When InSmBa₂Se₅ [Cmc2₁, No. 36] is calculated with revTPSS, the atomic volume is 30.3 Å³/atom. Experimentally, InSmBa2Se5 (Cmc21) has a volume of 29.67 Å³/atom (153 K, diffraction). When InSb2Se4Br [C2/m] is calculated with r2SCAN+rVV10, the atomic volume is 27.7 Å³/atom. In the lab, InSb2Se4Br (C2/m) shows a volume of 27.35 Å³/atom (293 K, diffraction). We ran optB86b-vdW on GdC₂ (gadolinium dicarbide) [I4/mmm, No. 139] and found that its atomic volume is 14.3 Å³/atom. When A15 vanadium-gallium [Pm3̄n, No. 223] is calculated with HSE06+D3, the atomic volume is 13.7 Å³/atom. When calcite-type GaBO3 [R-3c] is calculated with PBE+D3, the atomic volume is 8.8 Å³/atom. In the lab, it shows a volume of 8.53 Å³/atom (100 K, diffraction). When brannerite-type magnesium metavanadate is calculated with r2SCANh, the atomic volume is 11.2 Å³/atom. When it is measured, the volume is 11.28 Å³/atom (diffraction). We ran BLYP on Na6Si3OS8 [P21/c] and found that its atomic volume is 24.1 Å³/atom. We ran DFT (LDA) on h-YMO [P6₃cm, No. 185] and found that its atomic volume is 11.7 Å³/atom. Experiment gives YMnO3 (P63cm) a volume of 12.41 Å³/atom (293 K, diffraction). When TeI₄ (tellurium(IV) iodide) [I4₁/amd, No. 141] is calculated with r2SCAN0, the atomic volume is 45.9 Å³/atom. We ran BEEF-vdW on B1 lanthanum mononitride and found that its atomic volume is 18.9 Å³/atom. As measured, LaN (Fm-3m) has a volume of 18.62 Å³/atom (diffraction). When LuCo3 [R-3m] is calculated with r2SCAN+rVV10, the atomic volume is 13.8 Å³/atom. We ran revTPSS on A15 AuZr₃ [Pm3̄n, No. 223] and found that its atomic volume is 20.4 Å³/atom. Experiment gives it a volume of 20.64 Å³/atom (diffraction). We ran PBEsol, at 300 K with vibrations, on the crystal relaxed again in that on C15 cerium dialuminide and found that its atomic volume is 20.5 Å³/atom. Measurements on it find a volume of 21.74 Å³/atom (diffraction). When Zn₂P₂S₆ (zinc hexathiohypodiphosphate) [C2/m, No. 12] is calculated with revPBE+D3, the atomic volume is 18.6 Å³/atom. When olivine cobalt(II) orthosilicate is calculated with PBE0, the atomic volume is 10.6 Å³/atom. In the lab, it shows a volume of 10.57 Å³/atom (diffraction). When Cu₂La [P6/mmm, No. 191] is calculated with vdW-DF2, the atomic volume is 22.9 Å³/atom. Experiment gives it a volume of 20.81 Å³/atom (diffraction). When In₄Te₃ (tetraindium tritelluride) [Pnnm, No. 58] is calculated with PBE+D3, the atomic volume is 31.7 Å³/atom. In experiments on it, the volume is 31.62 Å³/atom (diffraction). When lacunar spinel V₄GaSe₈ [F4̄3m, No. 216] is calculated with RPBE, the atomic volume is 21.4 Å³/atom. Measurements on it find a volume of 20.02 Å³/atom (diffraction). We ran rev-vdW-DF2 on Ni₁₃Nd₃B₂ [P6/mmm, No. 191] and found that its atomic volume is 13.1 Å³/atom. When it is measured, the volume is 13.14 Å³/atom (diffraction). When alpha-tin(II) sulfide is calculated with BLYP, the atomic volume is 32.8 Å³/atom. Experimentally, it has a volume of 24.19 Å³/atom (diffraction). We ran DFT-PBEsol on Pb₂O₃ (dilead trioxide) [P2₁/c, No. 14] and found that its atomic volume is 15.4 Å³/atom. Measurements on it find a volume of 15.28 Å³/atom (diffraction). When Ti₅Sr₂Ba₃O₁₅ [C2/m, No. 12] is calculated with DFT-r2SCAN, the atomic volume is 12.5 Å³/atom. We ran DFT (LDA) on β-thorium disilicide and found that its atomic volume is 19.6 Å³/atom. In experiments on ThSi2 (P6/mmm), the volume is 20.38 Å³/atom (diffraction). When InCdCsTe₃ [C2/c, No. 15] is calculated with DFT-PBE, the atomic volume is 42.6 Å³/atom. As measured, it has a volume of 39.58 Å³/atom (293 K, diffraction). When RbAuCl₄ (rubidium tetrachloroaurate(III)) [C2/c, No. 15] is calculated with optB88-vdW, the atomic volume is 28.6 Å³/atom. Experiment gives it a volume of 29.33 Å³/atom (diffraction). When La3Se4 [I-43d] is calculated with DFT-PBE, the atomic volume is 26.9 Å³/atom. As measured, it has a volume of 26.56 Å³/atom (diffraction). When B1 calcium monotelluride is calculated with r2SCAN+D4, the atomic volume is 32.1 Å³/atom. In the lab, it shows a volume of 31.93 Å³/atom (diffraction). We ran BLYP on Ba4Cu3Ge20 [Pm-3n] and found that its atomic volume is 25.1 Å³/atom. In experiments on Ba4Cu3Ge20 (Pm-3n), the volume is 22.53 Å³/atom (diffraction). When CrB-type NiPr is calculated with optB88-vdW, the atomic volume is 22.2 Å³/atom. As measured, NiPr (Cmcm) has a volume of 22.06 Å³/atom (diffraction). When YbB₆ (ytterbium hexaboride) [Pm3̄m, No. 221] is calculated with PBE+D3, the atomic volume is 9.8 Å³/atom. We ran DFT (LDA) on andradite garnet Fe₂Ca₃Si₃O₁₂ and found that its atomic volume is 10.5 Å³/atom. As measured, it has a volume of 10.96 Å³/atom (diffraction). We ran HSEsol on TiCl₄ (titanic chloride) [P2₁/c, No. 14] and found that its atomic volume is 34.5 Å³/atom. In experiments on it, the volume is 29.62 Å³/atom (150 K, diffraction).